Q: What does r2SCAN give for Fe2CoIr3 (space group Cmmm)?
A: The principal component of the electric field gradient at the cobalt site is -14.8 ×10²¹ V/m², the η of the EFG at Co is 0.01, the Co NQCC (absolute value) is 150 MHz and the highest nuclear quadrupole resonance frequency of cobalt is 32.1 MHz.

Q: What does r2SCAN+rVV10 give for Tl3Nd2DyS6 (space group C2/m)?
A: The m_h* (⊥ ab plane) is 0.22 m_0, the a-axis hole effective mass is 0.53 m_0 and the effective mass of holes in the b direction is 0.53 m_0.

Q: What does r2SCAN give for Ca2Zn5Al3 (space group P-4m2, tetragonal)?
A: The d_NN(Zn–Al) is 2.48 Å, the Zn–Zn nearest-neighbor distance is 2.52 Å, the Al–Al nearest-neighbor distance is 2.62 Å and the d_NN(Ca–Zn) is 3.23 Å.

Q: What does r2SCAN+rVV10 give for YTe2 (space group C2/m, monoclinic)?
A: The 450 nm reflectance is 37 %, the 550 nm reflectance is 37 %, the 633 nm reflectance is 37 % and the 650 nm reflectance is 37 %.

Task: estimate the r2SCAN+rVV10 result for Tl4PbSe3 (space group I4/mcm, tetragonal).
Answer: average volume per atom 28.2 Å3/atom

Q: What does r2SCAN give for La2ScAl3 (space group R-3m, rhombohedral)?
A: The interband imaginary permittivity ε″ at 0.5 eV is 63, the interband imaginary permittivity ε″ at 0.75 eV is 71, the interband imaginary permittivity ε″ at 1 eV is 45, the interband imaginary permittivity ε″ at 1.25 eV is 37, the interband imaginary permittivity ε″ at 1.5 eV is 33 and the interband imaginary permittivity ε″ at 2 eV is 21.

Task: estimate the r2SCAN result for TaNbIn (space group I4mm, tetragonal).
Answer: orbital-resolved DOS at E_F for Ta 5d (eV⁻¹ per Ta atom) 0.79, orbital-resolved DOS at E_F for Nb 4d (eV⁻¹ per Nb atom) 0.94, orbital-resolved DOS at E_F for In 5s (eV⁻¹ per In atom) 0.024 and orbital-resolved DOS at E_F for In 5p (eV⁻¹ per In atom) 0.14

Q: What does r2SCAN give for La6RuRhPt2 (space group R3, rhombohedral)?
A: The mean imaginary part of the interband dielectric function from 800 to 2500 nm is 34.

Task: estimate the r2SCAN+SOC result for C20H14Br2O2 (space group P-1, triclinic).
Answer: spin-splitting energy ΔE (VB) 0.00 meV, valence-band linear Rashba/Dresselhaus spin-splitting coefficient 0.00 eV Å, SOC-induced conduction-band spin splitting 0.00 meV and conduction-band spin-splitting coefficient α 0.00 eV Å

Q: What does r2SCAN+rVV10 give for diantimony tritelluride (space group C2/m, monoclinic)?
A: The K/G is 1.44, the longitudinal speed of sound is 2.81 km s⁻¹, the transverse speed of sound is 1.69 km s⁻¹, the mean sound velocity v_m is 1.86 km s⁻¹, the Debye temperature θ_D is 173 K and the minimum lattice thermal conductivity κ_min is 0.33 W/m-K.
When Sb2Te3 (R-3m) is measured, the longitudinal speed of sound is 2900 m/s, or 2.9 km/s (bulk reference value), the transverse speed of sound is 1.75 km/s (polycrystal, 300 K, resonant ultrasound), the mean speed of sound is 1.85 km/s (powder, 20 K, Debye average from the Debye level in nuclear inelastic scattering) and the Debye temperature is 157 K.

Task: estimate the r2SCAN result for cupric selenide (space group P63mc, hexagonal).
Answer: plasma frequency 4.96 eV, root-mean-square Fermi velocity 5.10 ×10⁵ m/s, ρλ 10.4 ×10⁻¹⁶ Ω m², minimum unscreened plasma frequency 4.76 eV, maximum plasma energy ħω_p 5.05 eV and product of resistivity and electron mean free path along the most favourable axis 9.83 ×10⁻¹⁶ Ω m²

Q: What does r2SCAN+U give for KMnScF6 (space group P-31c)?
A: The average electron effective mass is 0.79 m_0.